## Rb5K4Pt2C4I5 in C2
HSE06, with r2SCAN's spin-orbit correction results
theoretical band-gap energy (E_g) in the PV cell: 1.30 eV

## Ga7Al4As11 in Imm2, light: lamp, lifetime: 1, gap: HSE06, bands: semilocal
HSE06, with r2SCAN's spin-orbit correction results
theoretical band-gap energy (E_g) in the PV cell: 1.75 eV

## Cu2MgSiSe4 in I-4, light: 520, lifetime: 1, gap: HSE06, bands: semilocal
HSE06, with r2SCAN's spin-orbit correction results
theoretical band-gap energy (E_g) in the PV cell: 2.12 eV

## ordered Hg0.5Zn0.5S in Pna21, light: 638, lifetime: 1, gap: HSE06, bands: semilocal
HSE06, with r2SCAN's spin-orbit correction results
theoretical band-gap energy (E_g) in the PV cell: 1.75 eV

## MgGeP2 in I-42d, light: 450, lifetime: 1, gap: HSE06, bands: semilocal
HSE06, with r2SCAN's spin-orbit correction results
theoretical band-gap energy (E_g) in the PV cell: 2.10 eV
experiment: MgGeP2 (sphalerite, F-43m): band gap = 2.0 eV

## ZnGaAlAs2Se in P3m1
HSE06, with r2SCAN's spin-orbit correction results
theoretical band-gap energy (E_g) in the PV cell: 1.61 eV

## 2H-WTe2 in P63/mmc
HSE06, with r2SCAN's spin-orbit correction results
theoretical band-gap energy (E_g) in the PV cell: 1.05 eV
experiment: WTe2 (Pmn21): band gap = 0.07 eV (nanostructure, 1 layer, micro-focus laser ARPES at 30-40 K)

## Zn4SbAsI2 in I-4, light: lamp, lifetime: 1, gap: HSE06, bands: semilocal
HSE06, with r2SCAN's spin-orbit correction results
theoretical band-gap energy (E_g) in the PV cell: 1.81 eV

## ordered Mg0.5Cd0.5Se in Pna21, light: 450, lifetime: 1, gap: HSE06, bands: semilocal
HSE06, with r2SCAN's spin-orbit correction results
theoretical band-gap energy (E_g) in the PV cell: 2.52 eV

## LiCu3Al4Te8 in P-4, light: 520, lifetime: 1, gap: HSE06, bands: semilocal
HSE06, with r2SCAN's spin-orbit correction results
theoretical band-gap energy (E_g) in the PV cell: 2.21 eV

## monazite-type PbCrO4, light: 405, lifetime: 1, gap: HSE06, bands: semilocal
HSE06, with r2SCAN's spin-orbit correction results
theoretical band-gap energy (E_g) in the PV cell: 2.68 eV
experiment: band gap = 2.3 eV

## MgZn3Se4 in P-43m, light: 450, lifetime: 1, gap: HSE06, bands: semilocal
HSE06, with r2SCAN's spin-orbit correction results
theoretical band-gap energy (E_g) in the PV cell: 2.52 eV

## Sr3AsN in Pnma, light: sun, lifetime: 1, gap: HSE06, bands: semilocal
HSE06, with r2SCAN's spin-orbit correction results
theoretical band-gap energy (E_g) in the PV cell: 1.55 eV

## AgZn2InSe4 in Pmn21, light: sun, lifetime: 1, gap: HSE06, bands: semilocal
HSE06, with r2SCAN's spin-orbit correction results
theoretical band-gap energy (E_g) in the PV cell: 1.53 eV

## ordered CuIn0.4Ga0.5Al0.1S2 in I-4, light: 638, lifetime: 1, gap: HSE06, bands: semilocal
HSE06, with r2SCAN's spin-orbit correction results
theoretical band-gap energy (E_g) in the PV cell: 1.81 eV

## TeSe2 in C2
HSE06, with r2SCAN's spin-orbit correction results
theoretical band-gap energy (E_g) in the PV cell: 1.08 eV

## Mg3In4Te9 in C2, light: sun, lifetime: 1, gap: HSE06, bands: semilocal
HSE06, with r2SCAN's spin-orbit correction results
theoretical band-gap energy (E_g) in the PV cell: 1.59 eV

## Sb2SeS2 in Pnma, light: 638, lifetime: 1, gap: HSE06, bands: semilocal, shift: 0.35
HSE06, with r2SCAN's spin-orbit correction and a shift set by hand results
remark: with an input set by hand
theoretical band-gap energy (E_g) in the PV cell: 1.69 eV
experiment: Sb2SeS2 (alloy, Pnma): band gap = 1.42 eV (film, optical transmission)

## CdZn3As2I2 in C2, light: lamp, lifetime: 1, gap: HSE06, bands: semilocal
HSE06, with r2SCAN's spin-orbit correction results
theoretical band-gap energy (E_g) in the PV cell: 1.78 eV

## ZnIn2P2Te in Imm2, light: sun, lifetime: 1, gap: HSE06, bands: semilocal
HSE06, with r2SCAN's spin-orbit correction results
theoretical band-gap energy (E_g) in the PV cell: 1.44 eV

## Ga9As8N in P1
HSE06, with r2SCAN's spin-orbit correction results
theoretical band-gap energy (E_g) in the PV cell: 0.68 eV